Computed values

According to PBEsol, lanthanum aluminum selenide (LaAlSe₂) (P2₁/m) has a volume of 23.4 Å3/atom.
According to r2SCAN, the Ag-Pt-Cu compound Ag₂Pt₅Cu (I4/mmm) has a volume of 15.3 Å3/atom.
According to r2SCAN, the Ni-Au compound NiAu₂ (I4/mmm) has a volume of 15.1 Å3/atom.
According to vdW-DF-C09, WIn₂AsO₈ (Cmmm) has a volume of 12.2 Å3/atom.
At the rSCAN level, Ca2SnSe2S (Imm2) (+1.5% biaxial strain in the (001) plane) shows a volume of 26.3 Å3/atom.
At the LDA level, the Ta-Pt-Al compound TaPt₆Al (P4/mmm) shows a volume of 14.8 Å3/atom.
At the r2SCAN level, the Pt-Au compound PtAu₃ (C2/m) ((001) plane strained biaxially by -2.4%) shows a volume of 16.8 Å3/atom.
At the r2SCAN level, CaZrGeO₅ (C2/c) ((001) plane strained biaxially by +0.8%) shows a volume of 13.5 Å3/atom.
At the r2SCAN level, the Ti-Al-Ag compound Ti₂Al₃Ag₃ (Pm) (remark: doubtful: the cells may differ in a second way, such as a distortion that only some of them made, so their differences needn't come from the stated change) shows a volume of 16.4 Å3/atom.
According to PBEsol, Li2CdSnBr6 (R3) (-1.5% biaxial strain in the (10-10) plane) has a volume of 26.3 Å3/atom.
At the PBEsol level, the Mo-Pt-Au compound MoPt₂Au (P4/mmm) shows a volume of 15.5 Å3/atom.
According to PBEsol, AgTlGeF6 (P312) has a volume of 17.9 Å3/atom.
According to PBEsol, Ag2CuIn (F-43m) has a volume of 16.5 Å3/atom.
At the r2SCAN level, alpha-Bi₂O₃ (P2₁/c) (under 10 GPa) shows a volume of 14.8 Å3/atom. As measured, Bi2O3 (P21/c) at ambient pressure has a volume of 16.51 Å³/atom (diffraction).
According to MACE-MPA-0 (machine-learned potential), LN-type ZnTiO₃ ((0001) plane strained biaxially by +1.5%) has a volume of 10.8 Å3/atom.
According to r2SCAN, Ga3Al4As7 (R3m) has a volume of 22.8 Å3/atom.
According to PBEsol, Hf₃TiC₂N₂ (P4mm) has a volume of 11.4 Å3/atom.
According to SOGGA, Y₂GeSe (R-3m) has a volume of 23.7 Å3/atom.
At the r2SCAN level, cadmium zinc telluride (CdZn₂Te₃) (Cm) shows a volume of 30.6 Å3/atom.
According to PBEsol, AuGeSb (P213) has a volume of 21.8 Å3/atom.
According to PBEsol, YHfRuAg (P4mm) has a volume of 19.5 Å3/atom.
At the HSE06 level, barium ruthenium iridium germanide (BaRuIrGe₂) (I-4m2) shows a volume of 20.8 Å3/atom.
At the r2SCAN+D4 level, In₃N₂P (P3m1) (uniaxially strained by +1% along [11-20]) shows a volume of 18.5 Å3/atom.
According to optB86b-vdW, Co2TaSi3 (P-4m2) has a volume of 14.0 Å3/atom.
At the PET-OMAD-S+D3(BJ) (machine-learned potential) level, Ga₄NPAs₂ (I-4) shows a volume of 18.1 Å3/atom.
At the HSE06 level, the W-Pd-Pt compound WPdPt (Cmcm) shows a volume of 14.8 Å3/atom.
At the PBEsol level, zirconium aluminum boride (Zr₄Al₇B) (P-6m2) shows a volume of 16.9 Å3/atom.
At the r2SCAN level, bismuth tantalum oxide (BiTaO₄) (I4₁/a) shows a volume of 13.4 Å3/atom. When BiTaO4 (Pnna) is measured, the volume is 13.72 Å³/atom (diffraction).
According to r2SCAN, Sr₂Ru₄Si₂AsP (Amm2) (uniaxially strained by -3% along [010]) has a volume of 18.2 Å3/atom.
At the PET-MAD-S 1.6 (machine-learned potential) level, MgPb₇SSe₇ (P3m1) shows a volume of 34.4 Å3/atom.
At the PET-OMAD-S (machine-learned potential) level, ramsdellite TiO₂ (Pnma) (under 10 GPa) shows a volume of 10.1 Å3/atom. As measured, TiO2 (Pnma) at ambient pressure has a volume of 11.43 Å³/atom (diffraction).
According to r2SCAN, alpha-Ga4GeO8 (C2/m) has a volume of 10.8 Å3/atom. In experiments on it, the volume is 10.84 Å³/atom (diffraction).